Calculated properties

| crystal | symmetry | case | functional | remark | result | measured |
|---|---|---|---|---|---|---|
| rock salt KCl | - | - | WC | - | volume 30.3 Å³ per atom | volume 31.08 Å³/atom (298 K, diffraction) |
| Mn2SiO4 | Fd-3m | - | rigid-ion Morse (force field) | not the ground state | volume 10.6 Å³ per atom | Mn2SiO4 (Pnma): volume 11.62 Å³/atom (diffraction) |
| Sr2HfZrO6 | I4/m | - | MACE-MPA-0 (machine-learned potential) | - | lowest optical phonon at the zone centre (negative if imaginary) -85.00 cm⁻¹ | - |
| TaNb2WB4 | R3m | on the lattice of TaNb2WC4 | DFT (PBE) | - | theoretical band gap 0.00 eV | - |
| W | Fm-3m | - | DFT-LDA | - | density of states at the Fermi level 1.230 states/eV per atom | - |
| 211 MAX phase Zr2AlC | - | biaxially strained by -1% in the (0001) plane | DFT (PBEsol) | - | density of states within about 0.2 eV of the Fermi level 0.344 states/eV per atom; energy relative to the unstrained cell 3.277 meV/atom; mean in-plane stress, positive in tension -3.093 GPa | - |
| SnSiGe2 | I-42d | biaxially strained by -3% in the (001) plane | r2SCAN meta-GGA | - | mean electron mass 0.25 electron masses | - |
| CoPt2NiSi4 | Pm | biaxially strained by +3% in the (001) plane | DFT-LDA | - | density of states within about 0.2 eV of the Fermi level 0.319 states/eV per atom | - |
| Ca2N | R-3m | - | PBE+D3(BJ) | - | volume 22.9 Å³ per atom | volume 24.02 Å³/atom (298 K, diffraction) |
| WHfSi2 | P-6m2 | - | DFT (PBE) | - | elastic Debye temperature 349.3 K | - |
| InAlAsN | Pmm2 | biaxially strained by -1.5% in the (001) plane | DFT (PBE) | - | lattice constant a 3.246 Å; lattice constant b 3.981 Å; lattice constant c 5.728 Å; density 5.176 g/cm³; mean distance to the nearest neighbour 2.134 Å; shortest distance from Al to its first shell of neighbours 1.897 Å | - |
| Ca2ZrTiO6 | Fm-3m | - | DFT (PBE) | - | mean electron mass 0.61 electron masses | - |
| Mg2CdZn5Se8 | R3m | on the lattice of Mg2CdZn5S8 | DFT (PBE) | - | mean distance to the nearest neighbour 2.393 Å; mean distance from the Se site to its 4 nearest neighbours 2.414 Å | - |
| ZrPtSe4 | P21/m | - | HSE06 hybrid DFT | - | theoretical band gap 1.01 eV | - |
| Ni4GeSi3 | R3 | - | SevenNet-l3i5 (machine-learned potential) | - | lowest optical phonon at the zone centre (negative if imaginary) 101.2 cm⁻¹ | - |
| PtCrO3 | R-3 | - | r2SCAN meta-GGA | - | largest spin moment on one atom 2.970 μB | - |
| WS2 | P63/mmc | +1.2% biaxial strain in the (0001) plane | PBE+D3(BJ) | - | strain normal to the (0001) plane -0.378 % | - |
| Zn2SO4 | P2/c | biaxially strained by +1.5% in the (001) plane | PBE+D3(BJ) | - | longest distance from O to its first shell of neighbours 1.510 Å; strain normal to the (001) plane -1.397 % | - |
| Hf3Si3N8 | R3 | - | DFT (PBEsol) | - | hole mass (harmonic mean over directions) 1.490 m_e | - |
| In4TeSe2S | R3m | -1.5% biaxial strain in the (0001) plane | PBE+D3(BJ) | - | lattice constant a 4.013 Å; lattice constant c 50.39 Å; density 5.508 g/cm³; mean distance to the nearest neighbour 2.668 Å; shortest distance from Se to its first shell of neighbours 2.653 Å; longest distance from Se to its first shell of neighbours 2.660 Å | - |
| Hf2ZrTiO8 | P-42m | - | revPBE | - | energy of formation -3.22 eV per atom | - |
| HfZrW2Cr2 | Imm2 | - | SevenNet-0 (machine-learned potential) | - | energy of formation -0.21 eV per atom | - |
| petedunnite (CaZnSi2O6) | C2/c | +0.75% shear strain between [100] and [010] | PBE0@PBE | - | theoretical smallest direct gap 7.264 eV | - |
| AgInV2O6 | Cmcm | - | PBE+U | - | energy of formation -1.92 eV per atom | - |
| CoNi2Al | R-3m | - | DFT (PBEsol) | - | density 7.532 g/cm³; mean distance to the nearest neighbour 2.460 Å; lattice constant a 2.566 Å; lattice constant c 23.58 Å; mean distance from the Ni site to its 12 nearest neighbours 2.513 Å | - |
| δ′-NbN | - | biaxially strained by +3% in the (0001) plane | PET-OMat-S (machine-learned potential) | - | volume 11.4 Å³ per atom | unstrained NbN (P63/mmc): volume 10.55 Å³/atom (diffraction) |
| YCdSn2 | Amm2 | - | DFT (PBEsol) | - | density 7.011 g/cm³; mean distance to the nearest neighbour 3.017 Å; lattice constant a 4.263 Å; lattice constant b 4.415 Å; lattice constant c 11.04 Å; mean distance from the Y site to its 9 nearest neighbours 3.202 Å | - |
| Sc2AlN3 | C2/m | - | revPBE | - | hole mass (harmonic mean over directions) 0.420 m_e | - |
| SrPbTi2O6 | Pmm2 | - | DFT (PBEsol) | - | shear modulus (Hill average) 74.34 GPa; Young's modulus (Hill average) 186.6 GPa; Poisson's ratio (Hill average) 0.255; longitudinal speed of sound in a polycrystal 5.823 km/s; transverse speed of sound in a polycrystal 3.340 km/s | - |
| Cd4Se3S | Pm-3m | biaxially strained by -1% in the (001) plane | PET-OMAD-S (machine-learned potential) | - | volume 21.4 Å³ per atom | - |
| YInAlN3 | P3m1 | - | GW (G0W0 from PBE) | - | theoretical band gap 2.31 eV | - |
| SnSiS2Te2 | Pm | - | PBE+D3(BJ) | - | energy of formation -0.21 eV per atom | - |